Calculations on Ru6SiSb (P4/mmm, #123) with DFT-r2SCAN (remark: doubtful: it relaxed to a cell whose proportions differ from the given one's by over 8%) yield a mean atomic volume of 14 Å3/atom.

Calculations on Sr2Si3 (Cmcm, #63) (-1.2% biaxial strain parallel to (001)) with PET-OMat-S (machine-learned potential) yield a mean atomic volume of 25 Å3/atom.

Calculations on Zr6FeGaSn (P-6) (-2% biaxial strain in the (0001) plane) with mBEEF yield a mean atomic volume of 20 Å3/atom.

Calculations on KRbMnF5 (Pmmm, #47) with DFT-PBEsol yield a mean atomic volume of 18 Å3/atom.

With r2SCAN+rVV10, we obtain for C4Cl3CoO4Si (R3, #146) (uniaxial strain ∥ [11-20]: -0.75%) a mean atomic volume of 18 Å3/atom.

Calculations on In6P3AsSb2 (P3m1, #156) (uniaxial strain ∥ [0001]: +2%) with OFR2 yield a mean atomic volume of 29 Å3/atom.

Calculations on AgBC4N4 (P-43m, #215) (-1.6% biaxial strain parallel to (001)) with DFT-r2SCAN yield a mean atomic volume of 19 Å3/atom.

With SevenNet-l3i5 (machine-learned potential), we obtain for In2AlSb3 (Fmmm, #69) a mean atomic volume of 27 Å3/atom.

With OFR2, we obtain for CoAl5 (P4/mmm, #123) a mean atomic volume of 14 Å3/atom.

Calculations on MgHf3N4 (I4/mmm) with DFT-r2SCAN yield a mean atomic volume of 11 Å3/atom.

Calculations on Si (Pm-3m) (started as Pm-3m) with r2SCAN+rVV10 yield a mean atomic volume of 16 Å3/atom. Measurements on Si (Fd-3m) find a volume of 20.02 Å³/atom (298 K, diffraction).

Calculations on SrMgZnF6 (P312) (+1% biaxial strain in the (0001) plane) with DFT-HSE06 yield a mean atomic volume of 14 Å3/atom.